Simulation summary

| crystal | space group | case | lab value | method | remark | result |
|---|---|---|---|---|---|---|
| Pd₂InSb | #51 | (010)-plane biaxial strain: -2% | - | DFT (PBEsol) | - | density of states within about 0.2 eV of the Fermi level 0.411 states/eV per atom |
| beta-MgPd3 | Pm-3m | - | - | DFT (PBE) | - | bulk modulus 130 GPa |
| SnPtS4 | P-3m1 | -1% biaxial strain in the (0001) plane | - | r²SCAN+rVV10 | - | hole mass (harmonic mean over directions) 0.972 m_e; energy relative to the unstrained cell 2.580 meV/atom; mean in-plane stress, positive in tension -1.988 GPa |
| NaCu₃F₇ | #15 | (010)-plane biaxial strain: -1.5% | NaCu3F7 (C2/c): a = 12.124, b = 7.344, c = 6.924 Å (diffraction structure refinement, on the paper's own axes) | DFT (PBE) | doubtful | lattice constant a 12.12 Å; lattice constant b 7.611 Å; lattice constant c 6.931 Å; density 4.154 g/cm³; mean distance to the nearest neighbour 1.953 Å; shortest distance from F to its first shell of neighbours 1.899 Å |
| Al₃Nb₃N₈ | #174 | - | - | SevenNet-l3i5 (machine-learned potential) | - | elastic constant C44 34.48 GPa; Poisson's ratio (Hill average) 0.385; longitudinal speed of sound in a polycrystal 6.770 km/s; transverse speed of sound in a polycrystal 2.923 km/s; elastic Debye temperature 404.4 K |
| zincblende gallium mononitride | #216 | - | - | GFN1-xTB (tight binding) | - | energy relative to the wurtzite structure -10.87 meV/atom |
| InAl4Sb5 | Cm | - | - | revPBE | doubtful: it includes the strain energy of another functional's geometry | formation energy -0.18 eV/atom |
| NbSn₂ | #70 | - | - | DFT (PBEsol) | - | density of states within about 0.4 eV of the Fermi level 0.525 states/eV per atom |